## AgGaSeS (space group I212121), -3% biaxial strain in the (001) plane, other dimensions held
GLLB-SC results
calculated band gap: 2.00 eV
experimental value: AgGaSeS (alloy, I-42d): band gap = 2.33 eV (nanostructure, UV-vis absorption edge extrapolation)

## K2TaNbO6 (potassium tantalum niobium oxide) (space group P4/mmm), +3% shear strain between [110] and [001]
DFT-PBE results
remark: doubtful
effective mass of electrons: 0.39 m₀

## CuMnSb (space group I-4m2), +1% uniaxial strain along [001]
PET-OMat-S (machine-learned potential) results
atomic volume: 19.0 A^3/atom

## Hf3ZrO8 (space group Pmm2), -1.5% biaxial strain in the (010) plane
DFT-PBEsol results
atomic volume: 10.8 A^3/atom

## Pt4Pd2GeSi2 (space group Immm), -1.5% uniaxial strain along [010]
DFT (r2SCAN) results
calculated band gap: 0.00 eV

## Sc3C2I (space group P-3m1)
WC results
E_f: -0.81 eV atom⁻¹

## ceria (CeO2) (space group Fm-3m), +0.5% biaxial strain in the (001) plane
DFT-PBEsol results
lowest zone-center optical phonon frequency (negative if imaginary): 274.0 cm-1
mean clamped-ion dielectric constant: 7.851
long-wavelength index of refraction (isotropic average): 2.802
ne − no: -0.009
experimental value: unstrained CeO2 (fluorite, Fm-3m): electronic permittivity = 5.31, refractive index = 2.2 (infrared)

## Hf4Zr3C3N4 (space group I4mm)
DFT-PBEsol results
near-Fermi-level density of states (DOS, window half-width ≈ 0.4 eV): 0.239 states/eV per atom